Within r2SCAN meta-GGA, Tl3BSe3 (P21/m, No. 11) is found to have a bulk modulus of 16 GPa. Within r2SCAN meta-GGA, LaBa4O5 (R-3m, No. 166) is found to have a bulk modulus of 84 GPa. Within r2SCAN+rVV10, Bi2Ba4O (I4mm, No. 107) is found to have a bulk modulus of 34 GPa. ordered Sr0.5Ca0.5Cu (Pmma, No. 51) was studied in r2SCAN meta-GGA, where its bulk modulus equals 33 GPa. PtSe (P42/mmc, No. 131) was studied in r2SCAN meta-GGA, where its bulk modulus equals 118 GPa. B2 CdCa was studied in r2SCAN meta-GGA, where its bulk modulus equals 35 GPa. Within r2SCAN+rVV10, SnSc2O2 (I4/mmm, No. 139) is found to have a bulk modulus of 83 GPa. Within r2SCAN meta-GGA, GaTi6C4 (Pmmn, No. 59) is found to have a bulk modulus of 178 GPa. Pd3Te2 (Cmcm, No. 63) was studied in r2SCAN+rVV10, where its bulk modulus equals 122 GPa. Within r2SCAN meta-GGA, trinickel silicide (I4/mmm, No. 139) is found to have a bulk modulus of 239 GPa. AgCuMg2 (P4/mmm, No. 123) was studied in r2SCAN meta-GGA, where its bulk modulus equals 74 GPa. Within r2SCAN+D4, YLiI4 (P2/m, No. 10) is found to have a bulk modulus of 12 GPa. Within r2SCAN+U, nickel oxide (Fm-3m, No. 225) is found to have a bulk modulus of 213 GPa. Measurements on it find a bulk modulus of 199 GPa (bunsenite, 298 K, isothermal). Within r2SCAN+U, dehydrated dioptase (copper metasilicate) is found to have a bulk modulus of 89 GPa. Within r2SCAN meta-GGA, Ag3Ge5P6 (I-43m, No. 217) is found to have a bulk modulus of 73 GPa. Within r2SCAN meta-GGA, chalcopyrite copper aluminum diselenide (I-42d, No. 122) is found to have a bulk modulus of 72 GPa. Experiment gives it a bulk modulus of 84 GPa (chalcopyrite). Mn2Fe5Al (I4/mmm) was studied in r2SCAN meta-GGA, where its bulk modulus equals 143 GPa. Within r2SCAN meta-GGA, Hf3C2N (P-3m1, No. 164) is found to have a bulk modulus of 256 GPa. Within r2SCAN+rVV10, Bi5MgTh3 (P63/mcm, No. 193) is found to have a bulk modulus of 73 GPa. RuNbP (Pnma, No. 62) was studied in r2SCAN meta-GGA, where its bulk modulus equals 267 GPa. AuBaSb (P63/mmc, No. 194) was studied in r2SCAN meta-GGA, where its bulk modulus equals 50 GPa. Hf4Y3N8 (C2/m, No. 12) was studied in r2SCAN meta-GGA, where its bulk modulus equals 202 GPa. Within r2SCAN meta-GGA, SnAgPr (P63mc, No. 186) is found to have a bulk modulus of 71 GPa. ZnCo2Y2 (Immm, No. 71) was studied in r2SCAN meta-GGA, where its bulk modulus equals 86 GPa. Within r2SCAN+rVV10, TiAsTe (Immm, No. 71) is found to have a bulk modulus of 92 GPa. Within r2SCAN+U, germanium dioxide (C2/m, No. 12) is found to have a bulk modulus of 198 GPa. As measured, GeO2 (rutile type, P42/mnm) has a bulk modulus of 250 GPa. Within r2SCAN+rVV10, V3Sb4 (C2/m, No. 12) is found to have a bulk modulus of 84 GPa. Within r2SCAN meta-GGA, Hf3Se2 (P63/mmc) is found to have a bulk modulus of 129 GPa. Within r2SCAN meta-GGA, Ta3HfC2 (P-3m1, No. 164) is found to have a bulk modulus of 242 GPa. lanthanum nitride (I4mm, No. 107) was studied in r2SCAN meta-GGA, where its bulk modulus equals 117 GPa. In experiments on LaN (rocksalt (B1), Fm-3m), the bulk modulus is 135 GPa (powder, 300 K, high-pressure XRD). Pt2LaCa (Amm2, No. 38) was studied in r2SCAN meta-GGA, where its bulk modulus equals 80 GPa. Within r2SCAN meta-GGA, TaSc3N4 (Cmmm, No. 65) is found to have a bulk modulus of 248 GPa.